Simulation summary

With r²SCAN, we obtain for tetragonal Fe3Pd (P4/mbm, #127) a theoretical density of 8.75 g/cc, an energy relative to competing phases of 69 meV per atom, an E_coh of 4.52 eV per atom and a total DOS at the Fermi energy of 0.65 per eV per atom. With DD-r2SCANH with spin-orbit coupling, we obtain for orthorhombic Cs2RbCl3 (Cmmm, #65) a minimum direct energy gap less the fundamental gap with the dielectric-dependent hybrid DD-r²SCANH of 0.00 eV. With r2SCAN+rVV10, we obtain for triclinic CuW3TeI5 (P-1, #2) a theoretical density of 7.55 g/cc, an energy relative to competing phases of 39 meV per atom and an E_coh of 4.06 eV per atom. With r²SCAN, we obtain for triclinic CuFeF5 (P-1, #2) a V/N of 11.8 Å³/atom. Calculations on monoclinic TlYF6 (P21/m, #11) with r²SCAN yield a V/N of 12.2 Å³/atom. In experiments on Cu3Sn (Pmmn), the bulk modulus is 113.8 GPa (ultrasonic pulse-echo). Calculations on hexagonal Cu3Sn (P63/mmc, #194) with r²SCAN yield a K0 of 124 GPa. With r2SCAN+rVV10, we obtain for tetragonal CaLa2Se4 (I-42d, #122) a theoretical density of 5.75 g/cc, an energy relative to competing phases of 6 meV per atom and an E_coh of 5.41 eV per atom. With r²SCAN, we obtain for cubic ZnNiCr4S8 (F-43m, #216) an E_form of -0.98 eV per atom.